DFT results

Formula & Symmetry & System & Theory & Remark & Result & experiment \\
\hline
Sc2RuCd2 & I4/mmm, #139 & - & TM & - & average DOS within approximately ±0.2 eV of the Fermi level 0.388 states/eV per atom & - \\
WTiMo2Te8 & Pmm2, #25 & pressure: 1 GPa & HSE03+SOC & - & calculated band-gap energy 0.00 eV & - \\
AuNO2F6 & P2/m, #10 & pressure: 1.5 GPa & HSE06+D3(BJ) & - & calculated minimum vertical band gap 4.355 eV & - \\
scheelite LaNbO4 & - & - & DFT-r2SCAN & - & cell volume per atom 14.2 A^3/atom & LaNbO4 (C2/c): volume 13.85 Å³/atom (diffraction) \\
Lu2O3 & R-3, #148 & - & DFT-r2SCAN & - & wavenumber of the lowest-lying optical phonon at the Brillouin zone centre (negative if imaginary) 100.6 cm⁻¹; orientation-averaged phonon thermal conductivity at room temperature 10.79 W m-1 K-1; phonon thermal conductivity perpendicular to the c-axis at room temperature 12.42 W m-1 K-1; κph ∥ c at room temperature 7.535 W m-1 K-1; mean phonon thermal conductivity κph at room temperature, excluding phonon-isotope scattering 10.79 W m-1 K-1 & Lu2O3 (Ia-3): thermal conductivity 12.6 W/(m K) (single crystal, undoped); Lu2O3 (bixbyite, Ia-3): thermal conductivity 12.5 W/(m K) (298 K), thermal conductivity 12.5 W/(m K) (303 K, undoped) \\
GaAlS3 & Cc, #9 & uniaxial strain ε = +1% along [001] & DFT-r2SCAN & - & calculated band-gap energy 2.73 eV & - \\
Ta2Si & I4/mcm, #140 & - & DFT-PBEsol & without LO-TO splitting & highest Γ-point phonon frequency 438 cm⁻¹ & - \\
Sc2RuAgC & P4/mmm, #123 & - & DFT-r2SCAN & - & crystal density 6.360 g/cm3; mean nearest-neighbour distance 2.289 Å; a-axis lattice constant 4.582 Å; lattice constant c 3.865 Å; average distance from the Sc site to its 2 nearest neighbors 2.291 Å & - \\
CdMg4S2Se3 & R3m, #160 & - & PET-OMAD-S (machine-learned potential) & - & cell volume per atom 25.1 A^3/atom & - \\
SnHg4Se2Te3 & R3m & - & DFT-PBEsol & - & formation energy -0.14 eV per atom & - \\
Li4AgCl5 & R3m & +2% uniaxial strain along [1-100] & DFT-PBEsol & - & cell volume per atom 21.3 A^3/atom & - \\
AsNS2F6 & C2/m, #12 & - & HISS & - & calculated minimum vertical band gap 3.637 eV & - \\
β-Be3N2 & - & - & PET-OMAD-S (machine-learned potential) & - & bulk modulus 220 GPa & - \\
TaNbMn2 & P4/mmm, #123 & keeping the HfNbMn2 lattice & DFT-r2SCAN & without LO-TO splitting & highest Γ-point phonon frequency 281 cm⁻¹ & - \\
ZrMoW2N2 & Amm2, #38 & - & DFT-HSE06 & - & cell volume per atom 13.0 A^3/atom & - \\
Al4NSb3 & I-42m, #121 & - & HSE03+SOC & - & cell volume per atom 22.8 A^3/atom & - \\
CdTa2O6 & C2/m, #12 & - & DFT-PBEsol & - & effective mass of electrons 0.90 m_0 & - \\
Ca2PdInN & P4/mmm & - & PET-OMat-S (machine-learned potential) & - & formation energy -0.50 eV per atom & - \\
SrGa2Se2Te2 & Cccm, #66 & - & DFT-PBEsol & doubtful: two programs disagree under PBEsol & hole effective mass mh* harmonically averaged over directions 0.582 m_0 & - \\
Na2InRhCl6 & R3, #146 & keeping the Na2LiRhCl6 lattice & DFT-HSE06 & - & wavenumber of the lowest-lying optical phonon at the Brillouin zone centre (negative if imaginary) 71.05 cm⁻¹ & - \\
Mg2CdZn2S5 & I-4m2, #119 & - & DFT-r2SCAN & - & formation energy -1.22 eV per atom & - \\
CsMgAuTe2 & Cmme, #67 & - & AM05 & - & formation energy -0.72 eV per atom & - \\
Mg2GaBiO6 & R3, #146 & ε_biax = -4.5% in the (10-10) plane, all other strains zero & DFT-HSE06 & - & calculated band-gap energy 3.38 eV & - \\
SnZn4Se5 & I-4, #82 & - & r²SCAN+SOC & - & formation energy -0.65 eV per atom & - \\
MnIrPtAu & Pmmm, #47 & - & DFT-PBEsol & - & average DOS within approximately ±0.4 eV of the Fermi level 0.870 states/eV per atom; maximum atom-resolved spin moment 3.636 Bohr magnetons & - \\
YPdSi2 & R-3m, #166 & - & RPA@r²SCAN & - & formation energy -0.74 eV per atom & - \\
AgCuZnSnSe4 & I-4, #82 & - & DFT-HSE06 & - & calculated minimum vertical band gap 0.778 eV & AgCuZnSnSe4 (alloy, I-4): band gap 1.12 eV (film) \\
delafossite AgAlO2 & R-3m, #166 & - & DFT-PBEsol & - & Hill shear modulus 64.44 GPa; E_VRH 171.8 GPa; elastic constant C11 303.7 GPa; elastic constant C12 86.19 GPa; elastic constant C13 73.48 GPa; elastic constant C33 499.0 GPa & - \\
InTe & R3m & -4.5% biaxial strain in the (0001) plane, other dimensions held & r²SCAN+D3(BJ) & - & mean nearest-neighbour distance 2.775 Å; min. Te–1NN distance 2.797 Å; d_max from Te to its first coordination shell 2.799 Å & - \\
In2GaBi3 & Cm, #8 & - & DFT-PBEsol & without LO-TO splitting & highest Γ-point phonon frequency 120 cm⁻¹ & - \\
Y5AsSb4 & I4/mmm, #139 & - & MACE-MPA-0 (machine-learned potential) & - & bulk modulus 61 GPa & - \\
Cu2InBSe4 & I-4, #82 & - & DFT-PBEsol & - & cell volume per atom 20.1 A^3/atom & - \\